Simulation summary

Compound, Space group, Case, Functional, Remark, Calculated smallest valence-to-conduction band gap at the same k-point [eV], experiment
B2NP, P-4m2, -3% biaxial strain in the (110) plane, evGW0@r2SCAN, -, 2.133, -
Sr4Sb2O, "I4mm, tetragonal", +2% uniaxial strain along [001], MN12-SX, -, 1.757, -
ordered Si0.5Ge0.1Sn0.4, "I-4m2, tetragonal", -, hybrid DFT (HSE06), -, 0.792, -
Na4ZnAs2, "R-3m, rhombohedral", -, PBE0, -, 2.022, -
Au2AsPO8, "C2, monoclinic", -, DD-r2SCANH, -, 4.670, -
ordered HfS1.5Se0.5, "Pm, monoclinic", -, HSE06+D3, -, 1.735, -
AgAlS2, "R-3m, rhombohedral", "-3.6% uniaxial strain along [1-100], other dimensions held", HLE17, -, 2.442, "unstrained AgAlS2 (I-42d): band gap 3.13 eV (single crystal, room-temperature gap)"
In3Al2P4Bi, "R3m, rhombohedral", -, r2SCAN+rVV10, doubtful: the gap is so narrow that the bands may be crossed or inverted, 0.108, -
GaAl2N3, "Immm, orthorhombic", "+1.5% biaxial strain in the (010) plane, other dimensions held", hybrid DFT (HSE06), -, 3.915, "GaAl2N3 (alloy, P63mc): band gap 4.87 eV (film, optical transmittance and reflectance)"
RbBrF6, "R-3m, rhombohedral", +1.5% biaxial strain in the (10-10) plane, DFT-PBEsol, -, 4.039, -
Cs2WO2S2, C2/c, -2.25% biaxial strain in the (001) plane, DD-RSH-CAM+SOC, -, 5.153, -
Hf3N4, "C2/m, monoclinic", -, MS2, -, 1.164, "Hf3N4 (I-43d): band gap 1.8 eV (at an unstated temperature, by x-ray absorption and emission)"
BaBSe3, "P1, triclinic", -, DFT (r2SCAN), -, 1.770, -
fluorite-type SrCl2, "Fm-3m, cubic", +1.2% biaxial strain in the (111) plane, GW (G₀W₀@LDA), -, 7.892, unstrained SrCl2 (Fm-3m): band gap 7.5 eV
chalcopyrite ZnSiP2, I-42d, -, WC, -, 1.181, "smallest direct gap 3.03 eV (80 K, thermoreflection)"
ordered SnS1.75Se0.25, "R3m, rhombohedral", at 4.5 GPa, hybrid DFT (HSE06), -, 1.652, -